DFT results

HSE06@PBE gives the (0001) surface of corundum-type In2O3 (R-3c) (7.4 Å film) an electron affinity of 4.95 eV. Experimentally, In2O3 (Ia-3) has an electron affinity of 4.5 eV.
r2SCAN predicts that a neutral nitrogen antisite on the carbon site (N_C) in C1 N2 Ti2 Zr1 (#107) (30-atom supercell, referenced to the pure elements) has a formation energy of -1.65 eV.
r2SCAN+rVV10 gives BiSb3SeTe5 (Cm) (remark: doubtful: it includes the strain energy of another functional's geometry) a formation energy of -0.19 eV per atom.
PBE predicts that the (11-20) surface of Al1 N2 Sc1 (#156) (film thickness 5.0 Å) has a surface energy of 1.56 J/m².
r2SCAN+D3(BJ) gives TlGaSeTe (R3m) (remark: doubtful: the gap is so narrow that the bands may be crossed or inverted) a calculated smallest direct gap of 0.149 eV.
r2SCAN predicts that substitutional hydrogen on the oxygen site (H_O) (next to 2 Ru) in O6 Ru1 Sr2 Ti1 (#123) (on 1 of 24 sublattice sites) (remark: doubtful: the average over energy may be far from the value at the Fermi level itself, and can even change the other way) has a density of states within about 0.4 eV of the Fermi level of 0.398 states/eV per atom.
SCAN gives the (110) surface of rocksalt BaSe (#225) (film thickness 11.6 Å) an electron affinity of 2.04 eV. When BaSe (cubic, Fm-3m) is measured, the electron affinity is 0.95 eV (298 K).
SevenNet-0+D3(BJ) (machine-learned potential) gives AlGaBP3 (Pm) a volume of 16.9 Å³ per atom.
PET-OMat-S (machine-learned potential) predicts that neutral interstitial boron (B_i) in Hf1 N3 Ti1 Zr1 (#156) (24-atom supercell, referenced to the pure elements) has a formation energy of 5.61 eV.
SCAN predicts that N1 Nb1 Ta1 (#157) has a density of states within about 0.4 eV of the Fermi level of 0.379 states/eV per atom.
PBEsol gives Li3 Na1 Nb4 O12 (#5) (remark: doubtful) a hole mass (harmonic mean over directions) of 3.104 m_e.
HSE06@PBE predicts that a two-dimensional crystal of S1 Se1 Sn1 (#156) (4 layers thick) has a calculated band gap of 1.27 eV. Measurements on S1 Se1 Sn1 (alloy, P-3m1) find a band gap of 1.59 eV (nanostructure, diffuse reflectance).
r2SCAN predicts that a neutral zinc antisite on the magnesium site (Zn_Mg) in Mg1 Se3 Zn2 (#156) (24-atom supercell, referenced to the pure elements) has a formation energy of 1.20 eV.
HSE06@PBE predicts that a thin (11-20)-oriented layer of Al1 O3 Y1 (with a thickness of about 11 Å) has a calculated smallest direct gap of 5.654 eV.
PBEsol gives the neutral gallium vacancy (V_Ga) in Ga1 Mg1 O4 Sc1 (#74) (periodic cell with 28 atoms) a net spin moment of the cell of 2.998 μB and a largest spin moment on one atom of 0.391 μB.
r2SCAN gives GaAl (Pm) (remark: doubtful) a density of states within about 0.4 eV of the Fermi level of 0.314 states/eV per atom.
r2SCAN gives the neutral platinum vacancy (V_Pt) (site 2 of 2) in Fe12 Pd1 Pt3 (#139) (32-atom supercell, referenced to the pure elements) (remark: doubtful: it includes the strain energy of another functional's geometry) a formation energy of 2.64 eV.
B3LYP predicts that Cd2 O7 V2 (#12) has a calculated smallest direct gap of 4.432 eV.
LDA predicts that a two-dimensional crystal of Bi2 Sb2 Se1 Te5 (#6) (2 layers thick) (remark: doubtful) has an electron affinity of 4.56 eV.
SevenNet-l3i5 (machine-learned potential) gives the neutral mercury vacancy (V_Hg) in Hg1 In1 (#166) (32-atom supercell, Hg-rich conditions) a formation energy of 0.14 eV.
PBE predicts that the (001) surface of Mo2CoS4 (C2/m) (10.8 Å film) has a surface energy of 1.75 J/m².
PBEsol gives a neutral N vacancy (site 3 of 3) in YSc5N6 (P-3m1) (36-atom cell) a density of states within about 0.4 eV of the Fermi level of 0.137 states/eV per atom.
PBE predicts that the (001) surface of NaIn (Fd-3m) (3.7 Å film) has a surface energy of 0.35 J/m².
PBE predicts that the (10-10) surface of K2PtF6 (P-3m1) (15.3 Å film) has an electron affinity of 3.37 eV.